Comparing methods with experiment: band gap

WO2Cl2 (Cc): lab: 2.8 eV (UV-vis diffuse reflectance) | calculated: HSE 3.21 eV; r²SCAN 2.43 eV; DFT-LDA 2.00 eV
CsCl-type OsAl: lab: 0 eV (a metal, no gap) | calculated: GGA-PBEsol 0.00 eV; DFT-LDA 0.00 eV; r²SCAN 0.00 eV
Y3Fe5O12 (Ia-3d): lab: 3.0 eV; 2.8 eV | calculated: PBE0 3.97 eV; HSE 3.21 eV; GGA-PBE 0.65 eV
Tl4Sn5S12 (P-1): lab: 1.51 eV | calculated: HSE 2.08 eV; r²SCAN+rVV10 1.53 eV
CsCeCdSe3 (Cmcm): lab: 2.4 eV (orthorhombic) | calculated: PBE0 3.76 eV; HSE 3.11 eV; r²SCAN 1.03 eV
Ag2MoO4 (Fd-3m): lab: 3.38 eV (optical gap, the highest of five samples, the lowest being 3.30 eV, at an unstated temperature, by diffuse reflectance, on a powder) | calculated: GGA-PBE 1.94 eV; PBE0 4.37 eV; HSE 3.60 eV
YRu2Zn20 (Fd-3m): lab: 0 eV (a metal, no gap) | calculated: r²SCAN 0.00 eV
monoclinic KClO3: lab: 8.0 eV (reflection and photoemission yield spectra) | calculated: PBE0 8.14 eV; GGA-PBE 5.46 eV; r²SCAN 5.98 eV